* CuCdCa₂S₄ (P4/mmm): PET-OMAD-S (machine-learned potential) G_VRH 33.63 GPa, VRH Young's modulus 87.00 GPa, elastic constant C11 144.0 GPa, elastic constant C12 32.89 GPa, elastic constant C13 32.55 GPa, elastic constant C33 147.6 GPa
* ordered ZrS₀.₅Se₁.₅ (P3̄m1): PBE+D3(BJ) G_VRH 16.56 GPa, VRH Young's modulus 43.80 GPa, elastic constant C11 118.0 GPa, elastic constant C12 48.35 GPa, elastic constant C13 15.05 GPa, elastic constant C33 41.38 GPa
* ordered In₀.₅Al₀.₅As₀.₅P₀.₅ (Pmn2₁): PBEsol G_VRH 35.70 GPa, VRH Young's modulus 91.46 GPa
* fcc Ir (Fm3̄m): GFN1-xTB (tight binding) G_VRH 108.5 GPa, VRH Young's modulus 277.7 GPa, elastic constant C11 348.3 GPa, elastic constant C12 141.7 GPa, elastic constant C44 112.0 GPa, ν (Hill average) 0.280; vs experimental value: shear modulus 210 GPa (fcc), Young's modulus 530 GPa (fcc, approximate), C11 580 GPa (single crystal, 300 K), C12 242 GPa (fcc, 298 K), C44 256 GPa (single crystal, 300 K), Poisson's ratio 0.26
* ordered CdSe₀.₅Te₀.₅ (P3m1): Stillinger-Weber (force field) G_VRH 24.31 GPa, VRH Young's modulus 62.29 GPa, elastic constant C11 80.78 GPa, elastic constant C12 32.24 GPa, elastic constant C13 28.68 GPa, elastic constant C33 86.09 GPa
* B₂NP (P6̄m2): rVV10 G_VRH 39.60 GPa, VRH Young's modulus 103.3 GPa, elastic constant C11 414.5 GPa, elastic constant C12 224.5 GPa, elastic constant C13 -0.04 GPa, elastic constant C33 34.15 GPa
* AlYO₃ (Imma): SevenNet-0 (machine-learned potential) G_VRH 86.58 GPa, VRH Young's modulus 224.2 GPa
* Ga₃P₂As (I4̄m2), in the In₃P₂As lattice: PBE G_VRH 30.34 GPa, VRH Young's modulus 58.06 GPa, elastic constant C11 59.38 GPa, elastic constant C12 -5.29 GPa, elastic constant C13 -0.71 GPa, elastic constant C33 55.00 GPa
* Ru₃SrBa₂O₉ (P4/mmm): MACE-MPA-0 (machine-learned potential) G_VRH 59.53 GPa, VRH Young's modulus 159.2 GPa, elastic constant C11 223.5 GPa, elastic constant C12 133.1 GPa, elastic constant C13 130.6 GPa, elastic constant C33 226.8 GPa
* Mg3CdCu4O8 (Amm2): SevenNet-0 (machine-learned potential) G_VRH 38.07 GPa, VRH Young's modulus 100.3 GPa, ν (Hill average) 0.318, v_L (polycrystal) 5.316 km/s, transverse acoustic velocity v_T in polycrystalline form 2.747 km/s, elastic-constant Debye temperature T_D 403.6 K
* HgCd₂SeTe₂ (I4̄m2): Stillinger-Weber (force field) G_VRH 20.48 GPa, VRH Young's modulus 53.46 GPa, elastic constant C11 74.76 GPa, elastic constant C12 26.81 GPa, elastic constant C13 35.31 GPa, elastic constant C33 67.69 GPa
* Bi₃Al₂Ga (P3m1), in the GaAl₂Sb₃ lattice: PBEsol G_VRH 22.07 GPa, VRH Young's modulus 59.38 GPa, elastic constant C11 98.55 GPa, elastic constant C12 49.12 GPa, elastic constant C13 44.09 GPa, elastic constant C33 103.4 GPa